{"formula": "YZnPb", "sg": "Imma", "xc": "PET-OMat-S (machine-learned potential)", "formation energy per atom [eV atom⁻¹]": -0.26}
{"formula": "ZrTiSi2", "sg": "Pmmm", "xc": "DFT-PBEsol", "formation energy per atom [eV atom⁻¹]": -0.60}
{"formula": "HfSn2TiO8", "sg": "C2/m", "xc": "LAK", "formation energy per atom [eV atom⁻¹]": -2.83}
{"formula": "Mg3Sb2", "sg": "Pn-3m", "xc": "SevenNet-l3i5 (machine-learned potential)", "formation energy per atom [eV atom⁻¹]": -0.30, "lab value": "Mg3Sb2 (trigonal, P-3m1): formation enthalpy -313 kJ/mol (298 K)"}
{"formula": "YMn2Sb2", "sg": "P-3m1", "xc": "DFT-PBEsol", "formation energy per atom [eV atom⁻¹]": -0.24}
{"formula": "CuBiNF", "sg": "P3m1", "xc": "rev-vdW-DF2", "formation energy per atom [eV atom⁻¹]": -0.28}
{"formula": "CdZnAsI", "sg": "R3m", "xc": "PET-MAD-S 1.6+D3(BJ) (machine-learned potential)", "formation energy per atom [eV atom⁻¹]": -0.37}
{"formula": "GaN", "case": "2D sheet", "xc": "PW91", "formation energy per atom [eV atom⁻¹]": 0.02}
{"formula": "NbSiC2", "sg": "P63mc", "xc": "DFT-PBE", "formation energy per atom [eV atom⁻¹]": 0.10}
{"formula": "HfSnTi2O8", "sg": "P2", "xc": "DFT (r2SCAN)", "formation energy per atom [eV atom⁻¹]": -3.09}
{"formula": "Co5PtNi4", "sg": "P3m1", "xc": "DFT-PBEsol", "formation energy per atom [eV atom⁻¹]": 0.05}
{"formula": "Hf3TiCN3", "sg": "I4mm", "xc": "DFT-PBEsol", "formation energy per atom [eV atom⁻¹]": -1.92}
{"formula": "NiCdZnO3", "sg": "Imm2", "xc": "DFT-PBE", "formation energy per atom [eV atom⁻¹]": -0.95}
{"formula": "Pt2Mg3", "sg": "P6_3/mmc", "xc": "PET-OMAD-S (machine-learned potential)", "formation energy per atom [eV atom⁻¹]": -0.52}
{"formula": "Nb2TiVSe8", "sg": "C2/m", "xc": "DFT-PBEsol", "formation energy per atom [eV atom⁻¹]": -0.76}
{"formula": "cubic perovskite BaZrO3", "xc": "MS2", "remark": "doubtful: it includes the strain energy of another functional's geometry", "formation energy per atom [eV atom⁻¹]": -3.49, "lab value": "formation enthalpy -1780 kJ/mol (298 K, Barin's thermochemical tables)"}